Computed values

Within r2SCAN+rVV10, L12 TaCo3 in Pm-3m (-0.75% biaxial strain in the (110) plane) is found to have a calculated band gap of 0.00 eV.
open-framework silicon (Si24) ((100)-plane biaxial strain: +1.5%) was studied in HSE06@PBE, where its calculated band gap equals 1.09 eV. In the lab, unstrained Si (Cmcm) shows a band gap of 1.29 eV (powder, optical absorption edge).
HfV$_2$TiSi$_8$ in Cm was studied in DFT (PBE), where its calculated band gap equals 0.00 eV.
Within HSE06@PBE, HfO2 in Pca21 (+3% uniaxial strain along [100]) is found to have a calculated band gap of 6.35 eV. Measurements on unstrained HfO2 (phase not stated) find a band gap of 5.78 eV.
LiBiWO6 in Imma (on the lattice of LiSbWO6) was studied in DFT (PBEsol), where its calculated band gap equals 1.70 eV.
AgInSeS in I212121 (on the lattice of AgGaSeS) was studied in PBE0@PBE, where its calculated band gap equals 2.05 eV.
InAlSb$_2$ in R3m (strained +4.5% in shear between [1$\bar{1}$00] and [0001]) was studied in HSE06@PBE, where its calculated band gap equals 0.65 eV.
Within HSE06@PBE, 4H-silicon carbide (under biaxial strain of +1.5% in the (0001) plane, other dimensions fixed) is found to have a calculated band gap of 3.15 eV. Experiment gives unstrained SiC (4H, P63mc) a band gap of 3.26 eV (below 5 K).
Within SCAN, antiperovskite ZnCo$_3$C is found to have a calculated band gap of 0.00 eV.
Within HSE06+D3(BJ), Hg$_2$STe in P$\bar{4}$m2 ((001)-plane biaxial strain: +1%) is found to have a calculated band gap of 0.00 eV.
Within HSE06@PBE, cubic antiperovskite Ca$_3$NP is found to have a calculated band gap of 1.87 eV.
Within DFT-LDA, GeSn3O4 in P4/mmm is found to have a calculated band gap of 0.00 eV.